{"formula": "HfZrCO", "sg": "R3m", "case": "F(O) defect, 1 of 7 replaced", "xc": "PBE", "electronic density of states near the Fermi level (within about 0.4 eV) [states/eV per atom]": 0.309}
{"formula": "Ba4Y2ScInSe10", "sg": "Cm", "xc": "r2SCAN", "theoretical density [g/cm^3]": 5.176, "average nearest-neighbor distance [Å]": 2.825, "a-axis length [Å]": 18.22, "unit-cell parameter b [Å]": 4.326, "lattice parameter c [Å]": 13.65, "lattice angle β of the conventional cell [°]": 91.23}
{"formula": "NbWCo4", "sg": "F-43m", "case": "substitutional vanadium on the W site, 1 of 4 replaced", "xc": "PBEsol", "electronic density of states near the Fermi level (within about 0.4 eV) [states/eV per atom]": 1.599, "spin polarization P close to the Fermi level [%]": -4.48, "net magnetic moment of the simulation cell (spin only) [μB]": 4.209, "largest atomic spin magnetic moment [μB]": 0.309}
{"formula": "Sn2GeSi(11-20)", "sg": "R3m", "case": "H-terminated 6.4 Å slab", "xc": "PET-MAD-S 1.6+D3(BJ) (machine-learned potential)", "surface formation energy with respect to the bulk and H2 molecules [J m-2]": 0.549}
{"formula": "cubic perovskite LaAlO3", "xc": "r2SCAN+D3(BJ)-ATM", "volume per atom [Å3/atom]": 10.8, "experimental value": "volume 11.08 Å³/atom (diffraction)"}
{"formula": "Bi5SbTe8Se", "case": "sheet", "xc": "LDA", "remark": "doubtful", "conduction band minimum below the vacuum level [eV]": 4.85}
{"formula": "TaNb2Ru9(0001)", "sg": "P-3m1", "case": "t_film = 20.0 Å", "xc": "MACE-MPA-0 (machine-learned potential)", "γ_surf [J m-2]": 2.23}
{"formula": "InGa3Te2SeS", "sg": "Cm", "xc": "rev-vdW-DF2", "In4Te2SeS–Ga4Te2SeS mixing energy (Cm endmembers as reference) [meV atom⁻¹]": 34.63}
{"formula": "Ga2TeSe", "sg": "P3m1", "case": "sheet, 1 monolayer", "xc": "PBEsol+D3(BJ)", "formation energy [eV per atom]": -0.27}
{"formula": "CsTlIBr2", "sg": "P4/mmm", "xc": "MACE-MPA-0 (machine-learned potential)", "remark": "doubtful: the cell and its end members may not have kept one structure", "CsTlBr3–CsTlI3 mixing energy (Pm-3m endmembers as reference) [meV atom⁻¹]": 2.327}
{"formula": "SnGeSb2Se2Te3(010)", "sg": "Cm", "case": "t_film = 8.9 Å", "xc": "PBEsol", "γ_surf [J m-2]": 0.27}
{"formula": "C54 TiSi2(001)", "sg": "Fddd", "case": "t_film = 8.5 Å", "xc": "vdW-DF-cx", "theoretical energy band gap [eV]": 0.00, "experimental value": "bulk TiSi2 (face-centred orthorhombic, Fddd): band gap 0 eV (a metal, no gap)"}
{"formula": "HfTiSe2Te2", "sg": "Pm", "xc": "rev-vdW-DF2", "electronic density of states near the Fermi level (within about 0.2 eV) [states/eV per atom]": 0.331}
{"formula": "β-ZrNCl", "xc": "r2SCAN", "directionally averaged hole effective mass (harmonic mean) [mₑ]": 0.962}
{"formula": "TiCrSb2(11-20)", "sg": "P-3m1", "case": "t_film = 4.0 Å", "xc": "r2SCAN", "net magnetic moment μ [μB/atom]": 1.00}
{"formula": "t-HfO2(100)", "case": "t_film = 10.8 Å", "xc": "HSE06", "remark": "doubtful: the cells may differ in a second way, such as a distortion that only some of them made, so their differences needn't come from the stated change", "theoretical energy band gap [eV]": 5.45, "experimental value": "bulk HfO2 (amorphous): band gap 5.7 eV (electron energy loss spectroscopy)"}